According to r²SCAN, Y5Zr (Cm) has a largest spin moment within a sphere of 0.35 μB.
According to r2SCAN+U, Rb2NpSi3O9 (P63/m) has a largest spin moment within a sphere of 2.62 μB, a mean spin splitting in the top 1 eV of filled states of 0.001 eV, a mean spin splitting in the bottom 1 eV of empty states of 0.00 eV and a best other order less best altermagnet of 0.0 meV per magnetic atom.
At the r2SCAN+U+rVV10 level, Pb2MnSnCl8 (P2/m) shows a largest spin moment within a sphere of 4.50 μB.
According to r2SCAN+U, CaMnB2O5 (P2_1/c) has a largest spin moment within a sphere of 4.25 μB, a mean spin splitting in the top 1 eV of filled states of 0.005 eV, a mean spin splitting in the bottom 1 eV of empty states of 0.007 eV and a best other order less best altermagnet of 0.2 meV per magnetic atom.
According to r²SCAN, Mg4TiIn5 (P4/mmm) has a largest spin moment within a sphere of 1.03 μB.
At the r²SCAN level, HfTaZn4 (F-43m) shows a largest spin moment within a sphere of 0.66 μB.
At the r²SCAN level, gadolinium orthovanadate (GdVO4) (P4/nbm) shows a largest spin moment within a sphere of 6.90 μB.
According to r²SCAN, Zr2Co2Pd (P4/mbm) has a largest spin moment within a sphere of 1.16 μB, a mean spin splitting in the top 1 eV of filled states of 0.057 eV, a mean spin splitting in the bottom 1 eV of empty states of 0.063 eV, a largest spin polarisation of a current of 56 % and a best other order less best altermagnet of 1.7 meV per magnetic atom.
At the r2SCAN+rVV10 level, Rb3TlNp2Se6 (C2/m) shows a largest spin moment within a sphere of 3.03 μB.
According to r2SCAN+U, Sr2NiTaO6 (I4/m) has a largest spin moment within a sphere of 1.03 μB.
At the r2SCAN+U level, NaLiCuF4 (Imma) shows a largest spin moment within a sphere of 0.80 μB and a best other order less best altermagnet of -0.3 meV per magnetic atom.
At the r2SCAN+U level, double perovskite Sr2NiIrO6 (P2_1/c) shows a largest spin moment within a sphere of 1.71 μB and a best other order less best altermagnet of -6.4 meV per magnetic atom.
According to r²SCAN, FeNiP4 (P2/m) has a largest spin moment within a sphere of 0.79 μB.
At the r²SCAN level, MgMn2Pd9 (P4/mmm) shows a largest spin moment within a sphere of 4.18 μB.
According to r²SCAN, Cr2Pd9Cu (P4/mmm) has a largest spin moment within a sphere of 3.38 μB.
At the r²SCAN level, MnZnGa2 (P4/mmm) shows a largest spin moment within a sphere of 3.62 μB.
According to r2SCAN+U, MnFeF4 (P2_1/c) has a largest spin moment within a sphere of 4.24 μB, a mean spin splitting in the top 1 eV of filled states of 0.023 eV, a mean spin splitting in the bottom 1 eV of empty states of 0.012 eV and a best other order less best altermagnet of 5.0 meV per magnetic atom.
According to r2SCAN+U, TaVO4 (C2/m) has a largest spin moment within a sphere of 1.47 μB.
According to r²SCAN, MnAl2Si (P6_3/mmc) has a largest spin moment within a sphere of 0.80 μB.
According to r2SCAN+U, PbCo3(P2O7)2 (P2_1/c) has a largest spin moment within a sphere of 2.65 μB, a mean spin splitting in the top 1 eV of filled states of 0.014 eV, a mean spin splitting in the bottom 1 eV of empty states of 0.008 eV and a best other order less best altermagnet of 0.9 meV per magnetic atom.
At the r²SCAN level, GdCu2Ge2 (I4/mmm) shows a largest spin moment within a sphere of 7.09 μB.
At the r²SCAN level, Heusler GdPd2In shows a largest spin moment within a sphere of 7.06 μB.
At the r2SCAN+U level, CaBiNiO5 (P2_1/c) shows a largest spin moment within a sphere of 1.94 μB, a mean spin splitting in the top 1 eV of filled states of 0.012 eV, a mean spin splitting in the bottom 1 eV of empty states of 0.010 eV and a best other order less best altermagnet of 0.4 meV per magnetic atom.
At the r2SCAN+U level, Ba2LaNpO6 (P2_1/c) shows a largest spin moment within a sphere of 1.85 μB and a best other order less best altermagnet of -0.6 meV per magnetic atom.
At the r²SCAN level, AgCrZrS4 (P2/m) shows a largest spin moment within a sphere of 2.78 μB.
At the r2SCAN+U level, Mg4VO5 (I4/m) shows a largest spin moment within a sphere of 2.20 μB.
As measured, CuV2O6 (triclinic, P-1) has an ordered moment of 0.7 μB (for Cu, 0 K, powder neutron diffraction with NMR extrapolation). According to r2SCAN+U, copper(II) metavanadate (CuV2O6) (C2/c) has a largest spin moment within a sphere of 0.73 μB.
At the r²SCAN level, VAl (P2_1/m) shows a largest spin moment within a sphere of 1.74 μB.
According to r2SCAN+U+rVV10, CsAg2CrCl8 (P-1) has a largest spin moment within a sphere of 2.75 μB.
At the r²SCAN level, AgIr2F11 (I4/mcm) shows a largest spin moment within a sphere of 0.85 μB and a best other order less best altermagnet of -1.2 meV per magnetic atom.
At the r²SCAN level, CaSc5 (Cm) shows a largest spin moment within a sphere of 0.45 μB.
At the r²SCAN level, FrCuAlF6 (Imma) shows a largest spin moment within a sphere of 0.78 μB, a mean spin splitting in the top 1 eV of filled states of 0.004 eV, a mean spin splitting in the bottom 1 eV of empty states of 0.006 eV and a best other order less best altermagnet of -0.1 meV per magnetic atom.